Computed values

Q: What does r2SCAN+D3(BJ) give for GeO8S2 (C2/m)?
A: The unit-cell parameter a is 9.148 Å and the unit-cell edge length c is 4.443 Å.

Task: estimate the DFT (r2SCAN) result for Ca3Mg4La (P4/mmm).
Answer: unit-cell parameter a 3.958 Å and unit-cell edge length c 16.07 Å

Task: estimate the DFT (r2SCAN) result for Cu2GaPtSc4 (R-3m).
Answer: unit-cell parameter a 4.630 Å and unit-cell edge length c 22.72 Å

Q: What does DFT (r2SCAN) give for a silicon-for-ruthenium substitution (Si(Ru)) in orthorhombic ruthenium diboride (sublattice concentration 1/8)?
A: The unit-cell parameter a is 2.881 Å, the unit cell dimension b is 4.631 Å, the unit-cell edge length c is 4.000 Å, the avg. dopant–NN distance (8 neighbors) is 2.148 Å and the volume change per atom is -0.732 %.

Q: What does DFT (r2SCAN) give for a tantalum-for-hafnium substitution (Ta(Hf)) (9-fold site) in CuGa3Hf3 (C2/m) (sublattice concentration 1/18)?
A: The unit-cell parameter a is 9.981 Å, the unit cell dimension b is 3.944 Å, the unit-cell edge length c is 13.01 Å, the avg. dopant–NN distance (9 neighbors) is 2.836 Å and the volume change per atom is -0.650 %.

Q: What does DFT (r2SCAN) give for AlHf2MgNi4 (P-3m1)?
A: The unit-cell parameter a is 4.115 Å, the unit-cell edge length c is 7.962 Å, the crystal density is 9.146 g/cm3, the mean nearest-neighbour (NN) spacing is 2.520 Å and the minimum atomic pair distance r_min is 2.473 Å.

Q: What does DFT (r2SCAN) give for Ba2Zn4InGe3 (P-4m2)?
A: The unit-cell parameter a is 4.520 Å and the unit-cell edge length c is 10.96 Å.

Q: What does DFT (r2SCAN) give for La substituting for Y in Y2CuAs2 (P63/mmc) (1 in 12)?
A: The unit-cell parameter a is 4.115 Å, the unit-cell edge length c is 14.51 Å, the avg. dopant–NN distance (9 neighbors) is 3.094 Å and the volume change per atom is 1.417 %.

Q: What does HSE06+D3 give for InGa4Al3Se8 (P3m1)?
A: The unit-cell parameter a is 3.780 Å and the unit-cell edge length c is 33.28 Å.

Task: estimate the DFT (r2SCAN) result for NSc2 (R-3m).
Answer: unit-cell parameter a 3.222 Å and unit-cell edge length c 32.20 Å

Q: What does DFT (r2SCAN) give for a cobalt-for-lithium substitution (Co(Li)) in CaGaLiN2 (P21/c) (with 12.5% cobalt)?
A: The unit-cell parameter a is 5.811 Å, the unit cell dimension b is 6.899 Å, the unit-cell edge length c is 5.876 Å, the avg. dopant–NN distance (7 neighbors) is 2.329 Å and the volume change per atom is 0.551 %.

Q: What does DFT (r2SCAN) give for a lead-for-aluminum substitution (Pb(Al)) (site 2 of 3) in Al6Cu6Ti (C2/m) (sublattice concentration 1/12)?
A: The unit-cell parameter a is 9.874 Å, the unit cell dimension b is 8.489 Å, the unit-cell edge length c is 5.043 Å, the avg. dopant–NN distance (14 neighbors) is 2.912 Å and the volume change per atom is 3.265 %.

Q: What does DFT (r2SCAN) give for a titanium-for-hafnium substitution (Ti(Hf)) (8-fold site) in Ge3Hf5 (P63/mcm) (with 5% titanium)?
A: The unit-cell parameter a is 7.939 Å, the unit-cell edge length c is 5.508 Å, the avg. dopant–NN distance (8 neighbors) is 2.760 Å and the volume change per atom is -0.885 %.

Task: estimate the DFT (PBEsol) result for Au2CaGe2 (Fmmm).
Answer: unit-cell parameter a 6.241 Å, unit cell dimension b 6.293 Å, unit-cell edge length c 10.30 Å, crystal density 9.511 g/cm3, mean nearest-neighbour (NN) spacing 2.684 Å and average bond length from Ge to its 5 closest atoms 2.566 Å
As measured, Au2CaGe2 (ThCr2Si2 type, I4/mmm) has a density of 9.58 g/cm³ (X-ray density, X-ray diffraction).

Task: estimate the DFT (PBEsol) result for Ca2FeMoO6 (P21/c).
Answer: unit-cell parameter a 5.350 Å, unit cell dimension b 5.521 Å, unit-cell edge length c 9.308 Å, crystal density 4.830 g/cm3, mean nearest-neighbour (NN) spacing 2.018 Å and conventional unit-cell parameter β 124.9 degrees
In the lab, Ca2FeMoO6 (P21/c) shows b = 5.522 Å (295 K, powder diffraction, on the paper's own axes).

Task: estimate the DFT (r2SCAN) result for Cd8SSeTe6 (Cm).
Answer: unit-cell parameter a 29.76 Å, unit cell dimension b 4.545 Å and unit-cell edge length c 7.860 Å

Q: What does DFT (r2SCAN) give for TiNb2WAl12 (Cmm2)?
A: The unit-cell parameter a is 5.397 Å, the unit cell dimension b is 8.485 Å and the unit-cell edge length c is 10.79 Å.

Q: What does DFT (r2SCAN) give for a germanium-for-oxygen substitution (Ge(O)) (site 2 of 2) in paramelaconite (Cu4O3) (with 16.7% germanium)?
A: The unit-cell parameter a is 5.889 Å, the unit-cell edge length c is 10.06 Å, the avg. dopant–NN distance (4 neighbors) is 2.293 Å and the volume change per atom is 5.230 %.

Q: What does DFT (r2SCAN) give for RuIr3 (P63/mmc)?
A: The unit-cell parameter a is 5.452 Å, the unit-cell edge length c is 4.365 Å, the crystal density is 20.03 g/cm3, the mean nearest-neighbour (NN) spacing is 2.688 Å and the minimum atomic pair distance r_min is 2.688 Å.

Task: estimate the DFT (r2SCAN) result for CrF6Hg (R-3).
Answer: unit-cell parameter a 5.125 Å and unit-cell edge length c 14.26 Å
Measurements on CrF6Hg (R-3) find a = 5.128, c = 14.265 Å.

Q: What does DFT (r2SCAN) give for Cu2Sb-type MnAlGe (P4/nmm)?
A: The unit-cell parameter a is 3.859 Å and the unit-cell edge length c is 5.987 Å.
In experiments on it, a = 3.91, c = 5.943 Å (tetragonal, X-ray diffraction).

Q: What does DFT (r2SCAN) give for MnSn2Zr6 (P-62m)?
A: The unit-cell parameter a is 8.020 Å and the unit-cell edge length c is 3.470 Å.

Task: estimate the DFT (r2SCAN) result for Cd3Hg3Se8Zn2 (Cmm2).
Answer: unit-cell parameter a 8.535 Å, unit cell dimension b 8.538 Å and unit-cell edge length c 12.04 Å

Q: What does DFT (r2SCAN) give for tetragonal molybdenum dioxide?
A: The unit-cell parameter a is 4.635 Å, the unit-cell edge length c is 3.189 Å, the crystal density is 6.205 g/cm3, the mean nearest-neighbour (NN) spacing is 1.998 Å and the minimum atomic pair distance r_min is 1.998 Å.
When MoO2 (P42/mnm) is measured, a = 4.847, c = 2.814 Å (diffraction). When MoO2 (monoclinic (distorted rutile), P21/c) is measured, the density is 6.5 g/cm³.

Q: What does DFT (r2SCAN) give for an antimony-for-zinc substitution (Sb(Zn)) (site 3 of 3) in HgMg2S6Zn3 (Cm) (sublattice concentration 1/9)?
A: The unit-cell parameter a is 14.59 Å, the unit cell dimension b is 3.978 Å, the unit-cell edge length c is 9.516 Å, the avg. dopant–NN distance (4 neighbors) is 2.763 Å and the volume change per atom is 2.686 %.

Q: What does DFT (r2SCAN) give for S substituting for Sb (next to 1 In and 5 Sn) in InSn2Sb3 (I4/mmm) (1 in 15)?
A: The unit-cell parameter a is 4.315 Å, the unit-cell edge length c is 18.28 Å, the avg. dopant–NN distance (6 neighbors) is 2.967 Å and the volume change per atom is -1.117 %.

Task: estimate the DFT (PBEsol) result for FeGa2MgRu4 (P4/mmm) (remark: not the ground state).
Answer: unit-cell parameter a 4.200 Å and unit-cell edge length c 6.054 Å

Task: estimate the DFT (r2SCAN) result for a platinum-for-nickel substitution (Pt(Ni)) in nickel diphosphide (NiP2) (Pnnm) (sublattice concentration 1/8).
Answer: unit-cell parameter a 4.390 Å, unit cell dimension b 5.492 Å, unit-cell edge length c 3.496 Å, avg. dopant–NN distance (6 neighbors) 2.367 Å and volume change per atom 2.417 %

Task: estimate the DFT (r2SCAN) result for a sulfur-for-tellurium substitution (S(Te)) in AgAl3As2Te2 (P-4m2) (sublattice concentration 1/8).
Answer: unit-cell parameter a 4.108 Å, unit-cell edge length c 12.31 Å, avg. dopant–NN distance (4 neighbors) 2.440 Å and volume change per atom -2.348 %

Task: estimate the DFT (PBEsol) result for As2Pd7Sb2Zn (C2/m).
Answer: unit-cell parameter a 5.437 Å, unit cell dimension b 5.435 Å and unit-cell edge length c 15.17 Å

Q: What does DFT (r2SCAN) give for Au4MnZn3 (P4/mmm) (remark: not the ground state)?
A: The unit-cell parameter a is 3.165 Å, the unit-cell edge length c is 12.68 Å, the crystal density is 13.58 g/cm3, the mean nearest-neighbour (NN) spacing is 2.733 Å and the average bond length from Mn to its 8 closest atoms is 2.779 Å.

Q: What does DFT (r2SCAN) give for Pt5Si2Y2 (P4/mmm)?
A: The unit-cell parameter a is 4.145 Å and the unit-cell edge length c is 8.976 Å.